First-principles data

PET-OMAD-S (machine-learned potential) gives trigonal Ti$_{5}$VC$_{3}$ (space group P31m, No. 157) (remark: doubtful: the cell is unstable against strain in DFT) an elastic constant C44 of 35.46 GPa, a Poisson's ratio (Hill average) of 0.300, a longitudinal speed of sound in a polycrystal of 6.946 km/s, a transverse speed of sound in a polycrystal of 3.713 km/s and an elastic Debye temperature of 532.1 K.
PBEsol predicts that Y2ScInN4 (space group P4/mmm) has an elastic constant C44 of 123.9 GPa, a Poisson's ratio (Hill average) of 0.220, a longitudinal speed of sound in a polycrystal of 7.395 km/s, a transverse speed of sound in a polycrystal of 4.431 km/s and an elastic Debye temperature of 617.4 K.
PET-OMAD-S (machine-learned potential) predicts that rhombohedral Sn$_{7}$S$_{3}$Se$_{4}$ (space group R3m, No. 160) has an elastic constant C44 of 44.33 GPa, a Poisson's ratio (Hill average) of 0.316, a longitudinal speed of sound in a polycrystal of 3.809 km/s, a transverse speed of sound in a polycrystal of 1.977 km/s and an elastic Debye temperature of 225.0 K.
PET-OMat-S (machine-learned potential) predicts that tetragonal ordered Sn$_{0.5}$Ge$_{0.5}$S$_{2}$ (space group P-42c, No. 112) has an elastic constant C44 of 17.30 GPa, a Poisson's ratio (Hill average) of 0.292, a longitudinal speed of sound in a polycrystal of 3.321 km/s, a transverse speed of sound in a polycrystal of 1.799 km/s and an elastic Debye temperature of 200.2 K.
PET-OMAD-S (machine-learned potential) predicts that Ga3BN2P2 (space group P-4m2) has an elastic constant C44 of 109.8 GPa, a Poisson's ratio (Hill average) of 0.266, a Vickers hardness (empirical estimate) of 11.70 GPa, a longitudinal speed of sound in a polycrystal of 7.087 km/s, a transverse speed of sound in a polycrystal of 4.002 km/s and an elastic Debye temperature of 559.3 K.
PBEsol gives tetragonal In$_{2}$SnS (space group I-42d, No. 122) an elastic constant C44 of 22.90 GPa, a Poisson's ratio (Hill average) of 0.332, a longitudinal speed of sound in a polycrystal of 3.513 km/s, a transverse speed of sound in a polycrystal of 1.763 km/s and an elastic Debye temperature of 188.4 K.
PET-OMAD-S (machine-learned potential) predicts that tetragonal YVO$_{4}$ (space group I4$_{1}$/amd, No. 141) has an elastic constant C44 of 43.21 GPa, a Poisson's ratio (Hill average) of 0.335, a longitudinal speed of sound in a polycrystal of 6.814 km/s, a transverse speed of sound in a polycrystal of 3.396 km/s and an elastic Debye temperature of 480.9 K. Experiment gives it a C44 of 48.2 GPa (zircon, 300 K, ultrasonic). Experiment gives YVO4 (I41/amd) a Poisson's ratio of 0.33 (single crystal, Nd-doped).
MACE-MPA-0 (machine-learned potential) gives trigonal In$_{3}$As$_{2}$ (space group P-3m1, No. 164) (remark: doubtful: it relaxed to a cell whose proportions differ from the given one's by over 8%) an elastic constant C44 of 13.70 GPa, a Poisson's ratio (Hill average) of 0.410, a longitudinal speed of sound in a polycrystal of 2.593 km/s, a transverse speed of sound in a polycrystal of 1.014 km/s and an elastic Debye temperature of 111.8 K.
PET-OMat-S (machine-learned potential) predicts that tetragonal ScTiPd$_{2}$ (space group P4/mmm, No. 123) has an elastic constant C44 of 43.36 GPa, a Poisson's ratio (Hill average) of 0.382, a longitudinal speed of sound in a polycrystal of 4.690 km/s, a transverse speed of sound in a polycrystal of 2.049 km/s and an elastic Debye temperature of 266.7 K.
PBEsol gives tetragonal Fr$_{2}$NbSeICl$_{4}$ (space group I4mm, No. 107) an elastic constant C44 of 5.38 GPa, a highest zone-centre vibration of the computed cell of 341.0 cm⁻¹, an energy of mixing from Fr2NbSeCl5 and Fr2NbSeI5 in the I4mm structure of 0.501 meV/atom, a Poisson's ratio (Hill average) of 0.276, a longitudinal speed of sound in a polycrystal of 1.864 km/s and a transverse speed of sound in a polycrystal of 1.037 km/s.
HSE06 gives tetragonal HfAgCu (space group I4mm, No. 107) an elastic constant C44 of 59.69 GPa and a Poisson's ratio (Hill average) of 0.374.
MACE-MPA-0 (machine-learned potential) gives MgHg3S4 (space group I-42m) an elastic constant C44 of 25.56 GPa, a Poisson's ratio (Hill average) of 0.351, a longitudinal speed of sound in a polycrystal of 3.451 km/s, a transverse speed of sound in a polycrystal of 1.653 km/s and an elastic Debye temperature of 186.6 K.
MACE-MPA-0 (machine-learned potential) gives tetragonal WPd$_{4}$ (space group I4/mmm, No. 139) an elastic constant C44 of 100.2 GPa, a Poisson's ratio (Hill average) of 0.321, a longitudinal speed of sound in a polycrystal of 4.776 km/s, a transverse speed of sound in a polycrystal of 2.450 km/s and an elastic Debye temperature of 328.1 K.
PBEsol predicts that Ag2InGaTe4 (space group I-42m) has an elastic constant C44 of 21.55 GPa, a Poisson's ratio (Hill average) of 0.352, a longitudinal speed of sound in a polycrystal of 3.345 km/s, a transverse speed of sound in a polycrystal of 1.598 km/s and an elastic Debye temperature of 169.6 K.
PBEsol predicts that CaMg2NAs (space group P4/mmm) has an elastic constant C44 of 57.50 GPa, a Poisson's ratio (Hill average) of 0.179, a longitudinal speed of sound in a polycrystal of 6.931 km/s, a transverse speed of sound in a polycrystal of 4.333 km/s and an elastic Debye temperature of 553.5 K.
PBEsol predicts that cubic TiTaW$_{2}$ (space group F-43m, No. 216) has an elastic constant C44 of 80.37 GPa, a Poisson's ratio (Hill average) of 0.344, a longitudinal speed of sound in a polycrystal of 4.744 km/s, a transverse speed of sound in a polycrystal of 2.315 km/s and an elastic Debye temperature of 307.0 K.
PET-MAD-S 1.6 (machine-learned potential) predicts that LaCuSn (space group P63mc) (remark: doubtful: it relaxed to a cell whose proportions differ from the given one's by over 8%) has an elastic constant C44 of 35.53 GPa, a Poisson's ratio (Hill average) of 0.283, a longitudinal speed of sound in a polycrystal of 3.923 km/s, a transverse speed of sound in a polycrystal of 2.158 km/s and an elastic Debye temperature of 244.6 K.
PET-MAD-S 1.6 (machine-learned potential) predicts that rhombohedral BaPdHgGa (space group R3m, No. 160) has an elastic constant C44 of 21.28 GPa, a Poisson's ratio (Hill average) of 0.349, a longitudinal speed of sound in a polycrystal of 3.002 km/s, a transverse speed of sound in a polycrystal of 1.444 km/s and an elastic Debye temperature of 163.5 K.
MACE-MPA-0 (machine-learned potential) gives TaNbPd2 (space group P4/mmm) an elastic constant C44 of 96.86 GPa and a Poisson's ratio (Hill average) of 0.349.
PET-OMAD-S (machine-learned potential) gives trigonal TaSi$_{5}$C$_{6}$ (space group P3m1, No. 156) (remark: doubtful: the cell is unstable against strain in DFT) an elastic constant C44 of 55.08 GPa, a Poisson's ratio (Hill average) of 0.282, a longitudinal speed of sound in a polycrystal of 8.408 km/s, a transverse speed of sound in a polycrystal of 4.632 km/s and an elastic Debye temperature of 691.6 K.
PET-OMAD-S (machine-learned potential) gives hexagonal Sc$_{6}$PtAl$_{2}$ (space group P-62m, No. 189) an elastic constant C44 of 45.68 GPa, a Poisson's ratio (Hill average) of 0.276, a longitudinal speed of sound in a polycrystal of 5.016 km/s, a transverse speed of sound in a polycrystal of 2.789 km/s and an elastic Debye temperature of 335.3 K.
GFN1-xTB (tight binding) predicts that rhombohedral Ga$_{3}$BP$_{4}$ (space group R3m, No. 160) has an elastic constant C44 of 39.01 GPa, a Poisson's ratio (Hill average) of 0.291, a Vickers hardness (empirical estimate) of 6.067 GPa, a longitudinal speed of sound in a polycrystal of 6.178 km/s, a transverse speed of sound in a polycrystal of 3.352 km/s and an elastic Debye temperature of 410.5 K.
PET-OMAD-S (machine-learned potential) predicts that rhombohedral Sr$_{4}$MgTe$_{5}$ (space group R-3m, No. 166) has an elastic constant C44 of 27.85 GPa, a Poisson's ratio (Hill average) of 0.262, a longitudinal speed of sound in a polycrystal of 3.591 km/s, a transverse speed of sound in a polycrystal of 2.039 km/s and an elastic Debye temperature of 208.9 K.
PET-OMAD-S (machine-learned potential) gives tetragonal NbPt$_{2}$Al$_{3}$ (space group P4/mmm, No. 123) an elastic constant C44 of 88.83 GPa, a Poisson's ratio (Hill average) of 0.354, a longitudinal speed of sound in a polycrystal of 4.846 km/s, a transverse speed of sound in a polycrystal of 2.304 km/s and an elastic Debye temperature of 313.1 K.
MACE-MPA-0 (machine-learned potential) predicts that Y3PdAl3Ge2 (space group P-62m) has an elastic constant C44 of 65.95 GPa, a Poisson's ratio (Hill average) of 0.266, a longitudinal speed of sound in a polycrystal of 5.077 km/s, a transverse speed of sound in a polycrystal of 2.866 km/s and an elastic Debye temperature of 348.6 K.
SevenNet-l3i5 (machine-learned potential) gives Ta2VMoC4 (space group R3m) an elastic constant C44 of 110.1 GPa, a Poisson's ratio (Hill average) of 0.343, a longitudinal speed of sound in a polycrystal of 6.451 km/s, a transverse speed of sound in a polycrystal of 3.155 km/s and an elastic Debye temperature of 481.0 K.
PET-OMat-S (machine-learned potential) gives hexagonal ordered KZnAs$_{0.5}$Sb$_{0.5}$ (space group P-6m2, No. 187) an elastic constant C44 of 11.22 GPa, a Poisson's ratio (Hill average) of 0.208, a longitudinal speed of sound in a polycrystal of 3.744 km/s, a transverse speed of sound in a polycrystal of 2.273 km/s and an elastic Debye temperature of 240.5 K.
PET-OMat-S (machine-learned potential) gives hexagonal Zr$_{6}$GaGe (space group P-6m2, No. 187) (remark: doubtful: the cell is unstable against strain in DFT) an elastic constant C44 of 53.27 GPa and a Poisson's ratio (Hill average) of 0.394.
SevenNet-l3i5+D3(BJ) (machine-learned potential) gives Sr4CaS5 (space group I4/mmm) an elastic constant C44 of 22.05 GPa, a Poisson's ratio (Hill average) of 0.268, a longitudinal speed of sound in a polycrystal of 5.198 km/s, a transverse speed of sound in a polycrystal of 2.927 km/s and an elastic Debye temperature of 327.1 K.
PBEsol predicts that tetragonal ordered Mg$_{0.2}$Hg$_{0.8}$Se (space group I-4m2, No. 119) has an elastic constant C44 of 21.28 GPa, a Poisson's ratio (Hill average) of 0.371, a longitudinal speed of sound in a polycrystal of 3.106 km/s, a transverse speed of sound in a polycrystal of 1.405 km/s and an elastic Debye temperature of 154.8 K.
PBEsol predicts that cubic MgTiNi$_{2}$ (space group Fm-3m, No. 225) has an elastic constant C44 of 71.15 GPa, a Drude plasma energy (mean over directions) of 5.059 eV, a resistivity times mean free path, ρλ (mean over directions) of 7.777 10⁻¹⁶ Ω m², a Poisson's ratio (Hill average) of 0.331, a longitudinal speed of sound in a polycrystal of 5.955 km/s and a transverse speed of sound in a polycrystal of 2.995 km/s.
PBEsol gives trigonal CaInSnH (space group P3m1, No. 156) an elastic constant C44 of 23.70 GPa, a Poisson's ratio (Hill average) of 0.257, a longitudinal speed of sound in a polycrystal of 3.776 km/s, a transverse speed of sound in a polycrystal of 2.159 km/s and an elastic Debye temperature of 254.5 K.